{"formula": "Fe3Co3Ni", "sg": "R3m", "xc": "SevenNet-l3i5 (machine-learned potential)", "formation energy per atom [eV atom⁻¹]": 0.04}
{"formula": "rhombohedral MgLa2HfO6(11-20)", "sg": "R-3, No. 148", "case": "slab thickness = 8.6 Å", "xc": "r2SCAN", "calculated band gap [eV]": 4.13}
{"formula": "rhombohedral La8As3PS4", "sg": "R-3m, No. 166", "case": "neutral point defect As_{S} (site 2 of 2), 32-site supercell, all Δμ = 0 relative to the elemental phases", "xc": "PET-OMat-S (machine-learned potential)", "energy of formation [eV]": 1.18}
{"formula": "tetragonal CoSn2 (cobalt distannide)", "sg": "I4/mcm, No. 140", "case": "point defect Sb_{Sn}, 25% Sb doping", "xc": "r2SCAN", "cell length a [angstrom]": 6.283, "lattice constant c [angstrom]": 5.524, "doped-site bond distance d_avg, averaged over the 15 nearest neighbours [angstrom]": 3.146, "volume change per atom [%]": 0.836}
{"formula": "hexagonal Zr3RhCo2Ga3(10-10)", "sg": "P-62m, No. 189", "case": "slab thickness = 18.0 Å", "xc": "PBEsol", "calculated band gap [eV]": 0.00}
{"formula": "1T-palladium diselenide(11-20)", "case": "slab thickness = 3.8 Å", "xc": "HISS", "remark": "doubtful", "electron affinity χ [eV]": 4.54, "lab value": "PdSe2 (Pbca): electron affinity = 4.35 eV (nanostructure, 10.5 nm thick nanosheet)"}
{"formula": "tetragonal Sr4Mg3Al", "sg": "P4/mmm, No. 123", "xc": "HSE06", "calculated band gap [eV]": 0.00}
{"formula": "tetragonal La2ScPt3Si4", "sg": "P-4m2, No. 115", "case": "neutral point defect Pt_{Si} (site 2 of 3), 30-atom simulation cell", "xc": "HSE06", "DOS near EF (about ±0.4 eV) [states/eV per atom]": 0.380}
{"formula": "LaOs2B2", "sg": "Fddd", "xc": "r2SCAN+SOC", "DOS near EF (about ±0.4 eV) [states/eV per atom]": 0.433}
{"formula": "chalcopyrite silver aluminum selenide", "case": "point defect Fe_{Al}, 1/8 substitution", "xc": "LDA", "calculated maximum bandgap in the neighbourhood of the Fermi energy [eV]": 0.299, "calculated energy gap between occupied and unoccupied states [eV]": 0.299, "lab value": "undoped AgAlSe2 (I-42d): band gap = 2.55 eV"}
{"formula": "triclinic Pb2Bi2AsPO10", "sg": "P1, No. 1", "xc": "HSE06", "As–neighbour distance averaged over the 4 closest atoms [angstrom]": 1.685}
{"formula": "monoclinic SrH4O2Cl2", "sg": "C2/c, No. 15", "xc": "vdW-DF2", "calculated maximum bandgap in the neighbourhood of the Fermi energy [eV]": 5.137, "calculated energy gap between occupied and unoccupied states [eV]": 5.137}
{"formula": "tetragonal CaSc2In3(110)", "sg": "P4/mmm, No. 123", "case": "slab thickness = 10.1 Å", "xc": "HSE06", "remark": "doubtful", "DOS near EF (about ±0.2 eV) [states/eV per atom]": 0.445}
{"formula": "monoclinic HgGeSe(100)", "sg": "P21/m, No. 11", "case": "slab thickness = 11.8 Å", "xc": "r2SCAN", "remark": "doubtful: this method may have relaxed the cell to another structure than the given one", "ionisation energy [eV]": 4.49}
{"formula": "orthorhombic Ta3MoS6Se2", "sg": "Imm2, No. 44", "case": "neutral point defect N_{i}, 24-site supercell, all Δμ = 0 relative to the elemental phases", "xc": "PET-OMat-S (machine-learned potential)", "remark": "doubtful: it includes the strain energy of another functional's geometry", "energy of formation [eV]": 1.75}
{"formula": "tetragonal Pt2Ni2Cu3Ru", "sg": "I4mm, No. 107", "xc": "MACE-MPA-0 (machine-learned potential)", "transverse acoustic velocity vT in polycrystalline form [km s⁻¹]": 2.430, "Debye temperature from elastic constants [K]": 344.9}
{"formula": "monoclinic BaAgSbSe3(010)", "sg": "P21/m, No. 11", "case": "slab thickness = 10.6 Å", "xc": "r2SCAN", "ionisation energy [eV]": 4.37}
{"formula": "monoclinic Ge11Si5", "sg": "Cm, No. 8", "case": "point defect Sb_{Ge} (site 8 of 11), 1/33 substitution", "xc": "PET-MAD-S 1.6 (machine-learned potential)", "ΔE_sub [eV]": 0.79}
{"formula": "monoclinic W2ReS3Se3", "sg": "Cm, No. 8", "xc": "HSE06+D3(BJ)", "calculated band gap [eV]": 0.00}
{"formula": "trigonal Pt2NiCu9", "sg": "P-3m1, No. 164", "xc": "HSE06", "calculated band gap [eV]": 0.00}
{"formula": "TaMoSe3Te", "sg": "Cm", "case": "sheet, 1 layer", "xc": "rVV10", "electron affinity χ [eV]": 5.12}
{"formula": "orthorhombic IrFe3Ru5", "sg": "Imm2, No. 44", "xc": "r2SCAN", "remark": "doubtful", "excess enthalpy over a mechanical mixture of I4/mmm IrRu8 and I4/mmm IrFe8 [meV/atom]": 37.56}
{"formula": "trigonal MgScCu2Ga2(11-20)", "sg": "P-3m1, No. 164", "case": "slab thickness = 6.4 Å", "xc": "LDA", "remark": "doubtful: it includes the strain energy of another functional's geometry", "surface energy γ [J m⁻²]": 1.63}
{"formula": "orthorhombic BiGaO3", "sg": "Pmc21, No. 26", "case": "point defect Ge_{Bi}, 1/6 substitution", "xc": "PBEsol", "calculated energy gap between occupied and unoccupied states [eV]": 0.172}